Hg$_4$Mg$_2$Se$_3$Te$_3$ (P1), Al$_\text{Hg}$ (site 3 of 4), 1 in 12 by DFT (r2SCAN) => lattice parameter a 4.510 Å, unit-cell parameter b 8.866 Å, c-axis length 9.892 Å, ⟨d$_{NN}$⟩ (dopant site, 4-fold coordination) 2.544 Å, ΔV$_{atom}$/V$_{atom}$ -0.343 %
Rh$_4$TiMg$_3$ (R-3m) by DFT (r2SCAN) => lattice parameter a 4.365 Å, c-axis length 21.25 Å
Fe$_2$LuSi$_2$ (I4/mmm) by DFT (PBEsol) => lattice parameter a 3.866 Å, c-axis length 9.369 Å, theoretical density 8.129 g/cc, mean nearest-neighbour (NN) spacing 2.385 Å, min. internuclear distance 2.232 Å [experiment: a = 3.875, c = 9.869 Å (powder X-ray diffraction)]
Co4Al (C2/m) by DFT (PBEsol) => lattice parameter a 4.393 Å, unit-cell parameter b 2.537 Å, c-axis length 9.950 Å, theoretical density 7.956 g/cc, mean nearest-neighbour (NN) spacing 2.430 Å, mean nearest-neighbour (NN) distance of cobalt for a coordination number of 12 2.490 Å
hexagonal WSi$_2$, Pd$_\text{Si}$, 1 in 18 by DFT (r2SCAN) => lattice parameter a 4.648 Å, c-axis length 6.514 Å, ⟨d$_{NN}$⟩ (dopant site, 10-fold coordination) 2.635 Å, ΔV$_{atom}$/V$_{atom}$ 1.492 %
Nb$_2$SC MAX phase (P6$_3$/mmc), Se$_\text{S}$, 1 in 8 by DFT (r2SCAN) => lattice parameter a 3.331 Å, c-axis length 11.59 Å, ⟨d$_{NN}$⟩ (dopant site, 6-fold coordination) 2.692 Å, ΔV$_{atom}$/V$_{atom}$ 0.891 %
InGa7PSb7 (Cm), Si substituting for Ga (site 6 of 7), 1 in 14 by DFT (r2SCAN) => lattice parameter a 28.15 Å, unit-cell parameter b 4.347 Å, c-axis length 7.504 Å, ⟨d$_{NN}$⟩ (dopant site, 4-fold coordination) 2.635 Å, ΔV$_{atom}$/V$_{atom}$ 0.712 %
GeSi$_5$ (Pmm2) by DFT (r2SCAN) => lattice parameter a 3.874 Å, unit-cell parameter b 11.63 Å, c-axis length 5.470 Å
Ti$_2$LaBaO$_6$ (P4/mmm) by DFT (r2SCAN) => lattice parameter a 3.972 Å, c-axis length 7.899 Å
RhMnSi (Pnma), Ir$_\text{Rh}$, 1 in 8 by DFT (r2SCAN) => lattice parameter a 6.096 Å, unit-cell parameter b 3.826 Å, c-axis length 7.175 Å, ⟨d$_{NN}$⟩ (dopant site, 4-fold coordination) 2.378 Å, ΔV$_{atom}$/V$_{atom}$ 0.255 %
ordered LaPd$_2$In$_{0.5}$Al$_{1.5}$ (C222), Cd$_\text{Al}$ (5-fold site), 1 in 9 by DFT (r2SCAN) => lattice parameter a 6.403 Å, unit-cell parameter b 6.440 Å, c-axis length 10.07 Å, ⟨d$_{NN}$⟩ (dopant site, 5-fold coordination) 2.727 Å, ΔV$_{atom}$/V$_{atom}$ 1.355 %
HgK$_2$Te$_2$ (Ibam), Se$_\text{Te}$, 1 in 12 by hybrid DFT (HSE06) => lattice parameter a 7.379 Å, unit-cell parameter b 14.18 Å, c-axis length 7.422 Å, ⟨d$_{NN}$⟩ (dopant site, 2-fold coordination) 2.723 Å, ΔV$_{atom}$/V$_{atom}$ -1.280 %
WNbSiC$_3$ (P3m1) by DFT (r2SCAN) => lattice parameter a 3.186 Å, c-axis length 8.475 Å
Sn$_3$La$_5$Cl (P6$_3$/mcm), Br$_\text{Cl}$, 1 in 4 by DFT (r2SCAN) => lattice parameter a 9.680 Å, c-axis length 6.971 Å, ⟨d$_{NN}$⟩ (dopant site, 8-fold coordination) 3.219 Å, ΔV$_{atom}$/V$_{atom}$ 0.558 %
2H-WTe2 (P63/mmc), As substituting for W, 1 in 8 by r²SCAN+rVV10 => lattice parameter a 3.590 Å, c-axis length 14.19 Å, ⟨d$_{NN}$⟩ (dopant site, 6-fold coordination) 2.745 Å, ΔV$_{atom}$/V$_{atom}$ 2.685 %
AuMg$_3$N (Pm-3m), Se$_\text{N}$, 1 in 8 by DFT (r2SCAN) => lattice parameter a 4.315 Å, ⟨d$_{NN}$⟩ (dopant site, 6-fold coordination) 2.480 Å, ΔV$_{atom}$/V$_{atom}$ 6.356 %
BiF$_2$Cl (Cmcm) by hybrid DFT (HSE06) => lattice parameter a 3.837 Å, unit-cell parameter b 10.27 Å, c-axis length 7.168 Å, theoretical density 6.639 g/cc, mean nearest-neighbour (NN) spacing 2.472 Å, min. internuclear distance 2.373 Å
OsCl$_4$ (Cmmm) by r²SCAN+D3(BJ) => lattice parameter a 7.965 Å, unit-cell parameter b 8.291 Å, c-axis length 3.586 Å [experiment: a = 7.929, b = 8.326, c = 3.56 Å (experimental cell quoted from Inorg. Chem. 16, on the paper's own axes)]
PdCa$_3$Ba (I4mm) by DFT (r2SCAN) => lattice parameter a 5.804 Å, c-axis length 11.84 Å
In3Al3NP5 (P3m1), Hg substituting for In (next to 3 N and 1 P), 11.1% Hg by DFT (r2SCAN) => lattice parameter a 3.912 Å, c-axis length 19.33 Å, ⟨d$_{NN}$⟩ (dopant site, 4-fold coordination) 2.544 Å, ΔV$_{atom}$/V$_{atom}$ 0.368 %
Hf2Pd9Sn (P4/mmm), Ag substituting for Pd (site 1 of 4), 1 in 18 by DFT (r2SCAN) => lattice parameter a 4.009 Å, c-axis length 11.92 Å, ⟨d$_{NN}$⟩ (dopant site, 12-fold coordination) 2.855 Å, ΔV$_{atom}$/V$_{atom}$ 0.685 %
AgAu$_3$Cs$_4$ (Pmm2), Cu$_\text{Ag}$, 1 in 4 by DFT (r2SCAN) => lattice parameter a 4.957 Å, unit-cell parameter b 5.136 Å, c-axis length 12.82 Å, ⟨d$_{NN}$⟩ (dopant site, 2-fold coordination) 2.577 Å, ΔV$_{atom}$/V$_{atom}$ -0.554 %
Nb$_5$TaAs$_2$P$_4$ (P1), W$_\text{Ta}$, 1 in 4 by DFT (r2SCAN) => lattice parameter a 3.374 Å, unit-cell parameter b 3.367 Å, c-axis length 17.48 Å, ⟨d$_{NN}$⟩ (dopant site, 6-fold coordination) 2.521 Å, ΔV$_{atom}$/V$_{atom}$ -0.360 %
Al$_4$Pt$_2$Mn (R-3m) by DFT (PBEsol) => lattice parameter a 4.216 Å, c-axis length 20.32 Å, theoretical density 8.806 g/cc, mean nearest-neighbour (NN) spacing 2.538 Å, min. internuclear distance 2.525 Å